First-principles data

Q: What does PBEsol give for Rb$_2$SrSn$_2$S$_4$ in C2/m, #12?
A: The calculated band gap is 0.82 eV.

Task: estimate the r2SCAN result for La2Ni4CoSi3 in P-4m2 (+3.6% shear strain between [100] and [001]).
Answer: net magnetic moment 0.23 μB per atom

Task: estimate the HSE06 result for Cs$_2$BaTe$_2$ in Ibam, #72.
Answer: volume 58.8 Å³ per atom

Task: estimate the PET-MAD-S 1.6 (machine-learned potential) result for Pd4CuIn5 in P3m1 (+2% biaxial strain in the (0001) plane).
Answer: volume 18.9 Å³ per atom

Q: What does LDA give for MnBPb in P21/m?
A: The density of states within about 0.2 eV of the Fermi level is 0.792 states/eV per atom, the spin polarisation near the Fermi level is -30.35 % and the largest spin moment on one atom is 3.020 μB.

Task: estimate the MACE-MPA-0 (machine-learned potential) result for LaFe$_2$Ga in P6$_3$/mmc, #194.
Answer: volume 19.5 Å³ per atom

Q: What does PBEsol give for MnCo$_4$Pd in P3m1, #156 (remark: doubtful)?
A: The density is 9.892 g/cm³, the mean distance to the nearest neighbour is 2.415 Å, the lattice constant a is 2.526 Å, the lattice constant c is 12.06 Å and the mean distance from the Mn site to its 12 nearest neighbours is 2.511 Å.

Q: What does PBEsol give for D019 Fe$_3$Ga?
A: The volume is 11.6 Å³ per atom.
Experiment gives Fe3Ga (Pm-3m) a volume of 12.67 Å³/atom (diffraction).

Task: estimate the MVS result for CClN in I4mm, #107.
Answer: calculated band gap 6.55 eV

Q: What does PET-MAD-S 1.6 (machine-learned potential) give for Ag$_5$Si in Amm2, #38?
A: The formation energy is 0.15 eV per atom.

Q: What does r2SCAN give for PdSnTeSe$_3$ in P2$_1$, #4?
A: The calculated smallest direct gap is 0.539 eV.

Task: estimate the MS2 result for In$_4$Sn$_4$Bi$_3$Sb in P$\bar{4}$3m, #215 (remark: doubtful).
Answer: density of states within about 0.4 eV of the Fermi level 0.329 states/eV per atom

Task: estimate the PET-OMat-S (machine-learned potential) result for Pd$_4$Ge in P$\bar{1}$, #2 (remark: without LO-TO splitting).
Answer: highest zone-center phonon frequency 223 cm⁻¹

Q: What does PBEsol give for Hf$_3$TaNi$_4$ in P4/mmm, #123?
A: The density of states within about 0.2 eV of the Fermi level is 0.993 states/eV per atom.

Q: What does rVV10 give for C4H15B11Br6Si in P-1?
A: The mean electron effective mass is 0.98 electron masses.

Q: What does r2SCAN give for C15 HfNi$_2$ in Fd$\bar{3}$m, #227 (remark: doubtful: two programs disagree under PBEsol)?
A: The density is 12.15 g/cm³.

Q: What does vdW-DF-cx give for Mn$_2$Pd$_4$InSn in R$\bar{3}$m, #166 (FM spin arrangement)?
A: The density of states within about 0.4 eV of the Fermi level is 0.474 states/eV per atom, the spin polarisation near the Fermi level is -22.38 % and the largest spin moment on one atom is 4.024 μB.

Task: estimate the r2SCAN result for Sc$_5$Ge$_3$ in P6$_3$/mcm, #193 (-3% isotropic strain within the (0001) plane) (remark: doubtful).
Answer: energy relative to the unstrained cell 29.80 meV/atom

Q: What does r2SCAN+rVV10 give for ZrMoS$_2$Te$_2$ in P$\bar{6}$m2, #187?
A: The formation energy is -0.76 eV per atom.

Task: estimate the LDA result for delafossite silver aluminium oxide in R$\bar{3}$m, #166 ([11$\bar{2}$0] axis strained by +1.5%, remaining dimensions unchanged).
Answer: mean electron effective mass 0.50 electron masses

Q: What does evGW0@r2SCAN give for Al5AsSb4 in I-4?
A: The calculated band gap is 1.85 eV.

Task: estimate the PET-OMat-S (machine-learned potential) result for Pb$_4$N$_2$Se in Cmcm, #63.
Answer: volume 23.3 Å³ per atom

Task: estimate the r2SCAN result for V$_5$Si in Cmmm, #65 (under an applied pressure of 5 GPa).
Answer: density of states within about 0.2 eV of the Fermi level 0.813 states/eV per atom

Q: What does HSE06+D3 give for C$_5$H$_{13}$Cl$_3$N$_2$Mn in P2$_1$, #4?
A: The calculated band gap is 5.80 eV.

Task: estimate the vdW-DF-cx result for SrFe$_2$O$_4$ in Imma, #74 (remark: doubtful: the gap is so narrow that the bands may be crossed or inverted).
Answer: calculated band gap 0.03 eV

Q: What does PBEsol give for B19 VPt in Pmma (at 2.5 GPa)?
A: The density of states within about 0.2 eV of the Fermi level is 0.966 states/eV per atom and the mean Fermi velocity is 3.187 10⁵ m/s.

Q: What does r2SCAN+D3(BJ) give for AgNCO in P2$_1$/m, #11?
A: The volume is 14.2 Å³ per atom.
Experiment gives it a volume of 14.89 Å³/atom (diffraction).

Q: What does HSE06 give for PtSeO$_4$ in Cmcm, #63?
A: The calculated smallest direct gap is 1.601 eV and the hole mass (harmonic mean over directions) is 2.984 m_e.

Q: What does r2SCAN give for ordered Mg$_{0.875}$Cd$_{0.125}$O in R$\bar{3}$m, #166 (in the Mg$_7$ZnO$_8$ lattice)?
A: The calculated band gap is 3.38 eV.

Task: estimate the PET-MAD-S 1.6+D3(BJ) (machine-learned potential) result for SnS$_2$ (stannic sulfide) in R$\bar{3}$m, #166 (+1% isotropic strain within the (10$\bar{1}$0) plane).
Answer: energy relative to the unstrained cell 1.167 meV/atom and mean in-plane stress, positive in tension 0.785 GPa

Q: What does r2SCAN give for NaZnCdInS$_4$ in P1, #1 (60% unlike-species pairs, P1 ordering)?
A: The density is 3.803 g/cm³, the mean distance to the nearest neighbour is 2.412 Å, the lattice constant a is 7.733 Å, the lattice constant b is 8.036 Å and the lattice constant c is 8.151 Å.

Task: estimate the r2SCAN+D3(BJ) result for SeO3 in Cmcm (at 1 GPa).
Answer: volume 17.4 Å³ per atom
Experimentally, SeO3 (P-421c) at ambient pressure has a volume of 15.32 Å³/atom (diffraction).